Ga<sub>2</sub>Cu (Amm2) (under an applied pressure of 1.5 GPa) was studied in DFT (PBEsol), where its volume equals 16 Å³ per atom. Measurements on Ga2Cu (P4/mmm) at ambient pressure find a volume of 15.59 Å³/atom (diffraction).